Simulation summary

ScIn₂S₄ [C2/m, No. 12] by HSE06 with spin-orbit coupling => computed band gap Eg 2.45 eV
SrY2O4 [Pnma] by DD-r2SCANH with spin-orbit coupling => computed band gap Eg 6.50 eV; vs measured: band gap 6.1 eV (vacuum-ultraviolet reflectance)
Li2Ta4O11 [R-3c] by evGW0 => computed band gap Eg 5.64 eV
Ca₂Ga₂O₅ [Ima2, No. 46], start: r²SCAN by GW (G₀W₀@r2SCAN) => computed band gap Eg 4.79 eV
Ti₅Sn₄ [P6₃/mcm, No. 193] by DFT-r2SCAN => computed band gap Eg 0.00 eV
Ba₇LuTa₁₆O₄₈ [Cm, No. 8] by B3LYP => computed band gap Eg 1.91 eV
ordered Sr₀.₅Ca₀.₅I₂ [P2/m, No. 10] by DFT-HSE06 => computed band gap Eg 4.51 eV
AgZnGaTe3 [C2221] by DFT-HSE06 => computed band gap Eg 1.37 eV
trirutile ZnSb₂O₆ by DFT-HSE06 => computed band gap Eg 2.84 eV; vs measured: band gap 3.35 eV (powder, UV-vis diffuse reflectance)
BaAl₂Te₄ [Cccm, No. 66] by HSE06+D3 => computed band gap Eg 2.16 eV
Mg₁₂Zn₁₁SnSe₂₄ [Pm, No. 6] by HSEsol => computed band gap Eg 1.50 eV
CsTmSiS₄ [P2₁2₁2₁, No. 19], start: r²SCAN by GW (G₀W₀@r2SCAN) (remark: 4f levels left out) => computed band gap Eg 4.87 eV